Relaxed structures from a DFT study of K on Sr's site in SrTiO3 (Pm-3m)

They can include metastable forms and reference structures, such as a clean host or a free molecule. Learned potentials proposed many of the starting structures, and made any amorphous part.

A periodic cell (KO36Sr11Ti12, charge +1), relaxed in DD-RSH-CAM with forces of up to 0.14 eV/Å left:
60
Lattice="3.9067 7.8133 3.9067 3.9067 3.9067 -7.8133 -3.9067 7.8133 -3.9067" pbc="T T T"
O 0.012 9.721 -9.733
O 1.968 5.915 -7.784
O 2.004 9.759 -7.829
O 2.03 13.6 -7.797
Sr -0.015 11.66 -7.748
Sr 3.925 15.629 -7.749
Ti 1.772 5.886 -5.886
O 4.268 6.465 -5.874
O 5.299 7.504 -5.861
O 0.003 9.76 -5.931
Ti 1.942 9.751 -5.888
O 3.898 9.849 -5.854
Ti 1.966 13.674 -5.901
O 1.976 15.612 -5.86
O 5.85 15.623 -5.865
O 2.019 3.944 -5.838
O 0.008 5.866 -5.842
O 1.91 7.825 -5.845
Ti -1.964 9.718 -5.845
Ti 5.809 9.94 -5.842
O 1.914 11.712 -5.842
O 3.938 13.639 -5.824
Sr 0.033 7.769 -3.959
Sr 0.045 11.713 -4.009
Sr 0.021 3.884 -3.903
O 2.038 5.881 -3.942
O -1.781 9.719 -3.921
O 5.83 9.68 -3.943
O 1.94 9.752 -3.89
Sr 3.834 11.741 -3.918
O 1.943 13.643 -3.884
Sr 3.847 15.641 -3.927
Sr 3.864 7.861 -3.81
O 0.017 2.017 -1.958
O 1.985 3.913 -1.968
Ti -1.959 5.834 -1.997
O 0.011 5.843 -2.008
Ti 1.964 5.841 -1.959
Ti -1.745 9.592 -1.991
O 3.923 9.767 -1.956
Ti 5.912 9.803 -1.964
O 2.04 11.72 -1.954
O -0.064 13.446 -1.981
Ti 1.819 13.641 -1.966
O 1.929 15.596 -2.012
O 3.91 5.889 -1.947
O -1.927 7.793 -1.929
O 1.933 7.827 -1.917
Ti 2.019 9.787 -1.947
O 0.034 9.899 -1.911
Sr -0.032 3.962 -0.105
K 0.003 0.016 -0.004
O 1.924 5.794 0.025
Sr 0.025 7.791 0.024
Sr 3.946 7.841 -0.045
O 1.977 9.78 0.025
O 5.852 9.767 -0.027
O 1.957 13.626 -0.005
O 1.981 7.802 1.916
Ti 1.976 9.822 1.968

A periodic cell (KO36Sr11Ti12, charge -1), relaxed in DD-RSH-CAM:
60
Lattice="3.9067 7.8133 3.9067 3.9067 3.9067 -7.8133 -3.9067 7.8133 -3.9067" pbc="T T T"
O 0.003 9.739 -9.731
O 1.969 9.758 -7.816
Sr -0.006 11.72 -7.825
O 1.957 13.694 -7.816
O 0.002 5.863 -5.859
Ti 1.956 5.859 -5.878
O -1.911 7.816 -5.903
O 1.938 7.816 -5.853
Ti -1.962 9.753 -5.861
O 0.006 9.784 -5.879
Ti 1.954 9.77 -5.877
O 3.906 9.752 -5.864
O 1.966 11.722 -5.875
O 0.003 13.676 -5.861
Ti 1.958 13.688 -5.866
O 3.907 13.688 -5.876
O 1.915 3.908 -5.824
O 3.907 5.901 -5.832
O 1.949 15.626 -5.845
O -1.919 5.83 -3.911
O 1.951 5.876 -3.908
Sr -0.007 7.809 -3.914
Sr 3.905 7.815 -3.913
O 5.828 9.728 -3.908
O -1.907 9.806 -3.915
O 1.953 9.771 -3.91
Sr -0.001 11.72 -3.913
Sr 3.915 11.726 -3.914
O 1.969 13.658 -3.914
O 5.82 13.712 -3.909
Sr 3.906 15.629 -3.916
O 0.002 1.992 -1.987
O -1.95 3.912 -1.953
O 1.967 3.912 -1.972
Ti -1.97 5.856 -1.974
O 0.005 5.853 -1.954
Ti 1.944 5.853 -1.959
Ti -1.967 9.751 -1.968
Ti 1.948 9.771 -1.96
Ti 5.864 9.787 -1.962
O 1.976 11.722 -1.964
O 0.005 13.639 -1.998
Ti 1.949 13.681 -1.952
O -1.906 7.82 -1.915
O 1.949 7.818 -1.947
O 0.007 9.789 -1.947
O 3.907 9.752 -1.949
Sr 0.001 3.898 -0.006
O 1.948 5.851 -0.008
Sr 0 7.811 -0.007
Sr 3.909 7.815 -0.001
O 1.954 9.783 -0.003
O 5.858 9.77 -0.004
Sr -0.003 11.723 -0.007
Sr 3.904 11.72 -0.005
O 1.957 3.911 1.946
O 1.913 7.816 1.908
Ti 1.964 5.857 1.959
Ti 1.964 9.752 1.953
K 3.905 7.812 3.901

A periodic cell (KO36Sr11Ti12, net moment 1 μB), relaxed in DD-RSH-CAM with forces of up to 0.16 eV/Å left:
60
Lattice="3.9067 7.8133 3.9067 3.9067 3.9067 -7.8133 -3.9067 7.8133 -3.9067" pbc="T T T"
O 0.004 9.744 -9.72
O 1.973 11.754 -9.732
O 1.983 9.758 -7.816
Sr -0.001 11.703 -7.788
O 1.943 13.691 -7.813
Sr 3.925 15.646 -7.789
O 3.91 5.843 -5.894
Ti 1.806 5.857 -5.875
O 2.058 7.776 -5.855
O 5.737 7.773 -5.859
Ti -1.968 9.743 -5.854
O 0.025 9.714 -5.898
Ti 1.953 9.77 -5.874
O 3.905 9.809 -5.851
Ti 5.834 9.782 -5.854
O 1.926 11.709 -5.868
Ti 1.961 13.687 -5.879
O 3.902 13.664 -5.895
O 5.852 15.637 -5.866
O 1.951 3.935 -5.832
O -0.015 5.899 -5.844
Ti 5.866 13.662 -5.844
O 1.962 15.631 -5.846
Sr 0.013 11.74 -3.95
O 1.948 1.966 -3.913
Sr -0.008 3.89 -3.883
O 1.951 5.877 -3.91
Sr -0.005 7.811 -3.912
Sr 3.91 7.857 -3.857
O 5.833 9.725 -3.908
O -1.854 9.796 -3.917
O 1.945 9.758 -3.906
Sr 3.887 11.72 -3.938
O 1.97 13.658 -3.915
O 5.777 13.702 -3.918
Sr 3.882 15.641 -3.937
O 0.006 2.014 -1.957
O 1.989 3.911 -1.969
Ti -1.957 5.856 -1.975
O 0 5.859 -1.969
Ti 1.957 5.859 -1.966
O 3.907 5.884 -1.951
Ti -1.809 9.765 -1.971
O 3.922 9.763 -1.963
Ti 5.901 9.785 -1.96
O 1.998 11.723 -1.968
O -0.018 13.577 -2.002
Ti 1.874 13.678 -1.953
O 1.951 15.619 -2.009
O 1.945 7.828 -1.938
O 0.023 9.816 -1.927
Ti 2.018 9.783 -1.945
Sr 0.002 3.924 -0.037
O 1.93 5.838 -0.004
Sr 0.019 7.799 0.012
Sr 3.906 7.817 0.004
O 1.975 9.785 -0.003
O 1.975 13.644 -0.008
O 1.939 7.807 1.903
K 3.904 7.8 3.877
